Computed values

[DFT (PBEsol)] LaIrSi3 in I4mm, #107: average volume per atom = 17.8 Å3/atom [experimental value: volume 18.04 Å³/atom (diffraction)]